DFT results

When anti-NiAs-type NbN (started as NiAs type) is calculated with PBE, the density of states at the Fermi level is 0.311 states/eV per atom, the mean Fermi velocity is 4.362 10⁵ m/s and the energy relative to the P63/mmc structure is 132.0 meV/atom.

When YInN₂ [P4/mmm] (on the lattice of YScN2) is calculated with PBEsol, the elastic constant C44 is 113.0 GPa.

We ran LAK on TiVC₂ [R3̄m] and found that its energy of formation is -0.75 eV per atom.

When PbSi₃C₂Ge₂ [P3m1] (on the lattice of SnSi3C2Ge2) is calculated with rev-vdW-DF2, the density of states within about 0.4 eV of the Fermi level is 0.249 states/eV per atom.

When Ti₂NbCN₂ [P3̄m1] (-1.5% biaxial strain in the (0001) plane) is calculated with PBEsol, the strain normal to the (0001) plane is 1.270 %.

When TaNb3N4 [Imm2] (-2.4% biaxial strain in the (001) plane) is calculated with PBEsol, the volume is 10.1 Å³ per atom.

When Si₃GeN₄SeO [P1] (+1.5% biaxial strain in the (100) plane, other dimensions held) is calculated with CHGNet 0.3.0+D3(BJ) (machine-learned potential), the energy relative to the unstrained cell is 3.988 meV/atom and the mean in-plane stress, positive in tension is 3.357 GPa.

We ran PBE+D3(BJ) on WMoSe₃Te [P3m1] (-1.6% uniaxial strain along [0001]) and found that its hole mass (harmonic mean over directions) is 0.940 m_e, its energy relative to the unstrained cell is 1.327 meV/atom and its uniaxial stress, positive in tension is -1.227 GPa.

We ran PBEsol on BaMn₂As₂ [I4/mmm] and found that its density is 6.299 g/cm³, its mean distance to the nearest neighbour is 2.636 Å, its lattice constant a is 4.010 Å, its lattice constant c is 13.02 Å and its mean distance from the As site to its 4 nearest neighbours is 2.449 Å. In the lab, it shows a = 4.169, c = 13.473 Å (tetragonal ThCr2Si2-type, single crystal, 293 K, single-crystal x-ray diffraction).

We ran PBE on Mg₂Cd₂Se₃Te [Pmm2] and found that its bulk modulus is 42 GPa.

When RuCoSi₄ [R3̄m] is calculated with PET-OMat-S (machine-learned potential), the lowest optical phonon at the zone centre (negative if imaginary) is 117.7 cm⁻¹.

When AgRu₃ [Pm3̄m] (on the lattice of Ru3Rh) is calculated with PBEsol, the net moment is 0.34 μB per atom.

When In₃GaAl₂N₆ [P3m1] (+1.6% uniaxial strain along [11-20], other dimensions held) is calculated with PBE, the mean distance to the nearest neighbour is 2.003 Å, the shortest distance from Ga to its first shell of neighbours is 1.957 Å and the longest distance from Ga to its first shell of neighbours is 2.051 Å.

We ran PBEsol on ordered Ge₀.₂₅Si₀.₇₅C [P3m1] (-1% biaxial strain in the (0001) plane) and found that its static permittivity is 10.6.

When Co₄Cu₃Al₇ [P3m1] (-1.6% uniaxial strain along [11-20]) is calculated with PBE, the density of states within about 0.4 eV of the Fermi level is 0.632 states/eV per atom, the spin polarisation near the Fermi level is -30.99 %, the largest spin moment on one atom is 1.196 μB, the energy relative to the unstrained cell is 1.483 meV/atom and the uniaxial stress, positive in tension is -2.304 GPa.

When AlB₃N₄ [Imm2] (at 6 GPa) is calculated with r²SCAN+D4, the computed smallest direct gap is 2.946 eV.